Au4 Cu9 Sr1 (space group No. 140) by phonons alone in PBEsol, at 300 K => electron λ_mfp(300 K) 19.0 nm
SiSF8 (space group R3m) by r²SCAN+rVV10 => calculated bandgap 5.47 eV
(NO)(PF6) (space group I213) by r²SCAN+rVV10 => modulus of elasticity in shear 12 GPa, Young's modulus 31 GPa
Be1 Li1 Sb1 (space group No. 186), (21-30) slab by r²SCAN+rVV10 => surface energy per unit area 0.89 J/m2
Al1 Ir4 Ta3 (space group No. 123) by DFT (r2SCAN) => volume 15.2 Å^3/atom
4H-AlN (space group P63mc) by DFT (r2SCAN) (remark: without LO-TO splitting) => highest-frequency Γ mode without LO–TO splitting 853 cm⁻¹; vs experimental value: AlN (F-43m): highest zone-centre phonon 646 cm⁻¹ (film, infrared spectroscopic ellipsometry)
Co3 Ge4 Na3 O14 (space group No. 8) by DFT (r2SCAN) => magnetization M 0.00 Bohr magnetons per atom
As2 Ge1 Te4 (space group No. 166) by r²SCAN+rVV10 => E_form 0.00 eV per atom
MgFe2O4 (space group Fd-3m), temperature: 300 by r²SCAN+U (remark: without scattering by spins) => lattice thermal conductivity along the most conductive direction at 300 K (BTE, r2SCAN+U) 21.61 W/(m·K), κ_l,avg (300 K, isotopically pure, BTE, r²SCAN+U) 21.74 W/(m·K), κ_L along a at 300 K (BTE, r2SCAN+U) 21.61 W/(m·K), lattice contribution to the thermal conductivity along b at 300 K (Peierls–Boltzmann equation, r2SCAN with a Hubbard U correction) 21.61 W/(m·K), κ_L along c at 300 K (r2SCAN+U, phonon BTE) 21.61 W/(m·K)
Mn16Ge3SbTe8 (space group Cm) by DFT (r2SCAN) => ρ 5.24 g/cm³, decomposition energy ΔE_d (compound minus competing phases) 90 meV/atom, atomisation energy per atom 3.34 eV per atom, DOS at E_F 0.42 per eV per atom
As4 Au3 La3 (space group No. 220) by DFT (r2SCAN) => volume 23.8 Å^3/atom
Ca8 Pd1 (space group No. 225) by DFT (r2SCAN) => ρ 1.99 g/cm³, decomposition energy ΔE_d (compound minus competing phases) 15 meV/atom, atomisation energy per atom 2.48 eV per atom, DOS at E_F 1.01 per eV per atom
Be3 Mg1 Te4 (space group No. 215) by hybrid DFT (HSE06) => calculated smallest valence-to-conduction band separation at the same k-point 2.82 eV
La2 O4 Sr1 (space group No. 62) by r²SCAN, of the electrons alone, at long wavelengths => refractive index anisotropy (Δn) 0.039, real part of the refractive index 2.043
Li1 O2 Sb1 (space group No. 14), gap: G0W0 by G0W0 from r²SCAN => calculated E_g^dir (G0W0, no excitonic effects) 5.25 eV
ordered TlAs0.5P0.5 (space group No. 122) by hybrid DFT (HSE06) => magnetization M 0.00 Bohr magnetons per atom
ε-Cu15Si4 by DFT (r2SCAN) => volume 11.7 Å^3/atom; vs experimental value: volume 11.99 Å³/atom (diffraction)
Cu1 O2 Pt1 (space group No. 53) by r²SCAN+U => calculated bandgap 0.90 eV
Cr1 Li6 Mg3 O12 Si2 (space group No. 1) by derived from Berry phases under strain for piezoelectricity (r²SCAN+U, with HSE06's ε∞) => sensor FOM (clamped thin film) 13.8 GV/m
Be3 P2 Se2 (space group No. 141) by hybrid DFT (HSE06) => calculated bandgap 0.95 eV
delafossite CuScO2 (space group R-3m), temperature: 300 by Boltzmann equation in r²SCAN+U => lattice thermal conductivity along the least conductive direction at 300 K (BTE, r2SCAN+U) 20.92 W/(m·K), average frequency-normalised phonon broadening at 300 K from r2SCAN+U Boltzmann transport calculations 1.55 %, κ_C/(κ_P + κ_C) at T = 300 K (r2SCAN+U phonon BTE) 0.60 %
Cl1 In1 S1 (space group No. 61) by hybrid DFT (HSE06) => E_form -0.90 eV per atom
Ba1 Ca2 N1 Sb1 (space group No. 194) by DFT (r2SCAN) => bulk modulus B_0 50 GPa
Cs3 Nd1 O6 Sb2 (space group No. 164) by DFT (r2SCAN) (remark: 4f moments left out) => magnetization M 0.00 Bohr magnetons per atom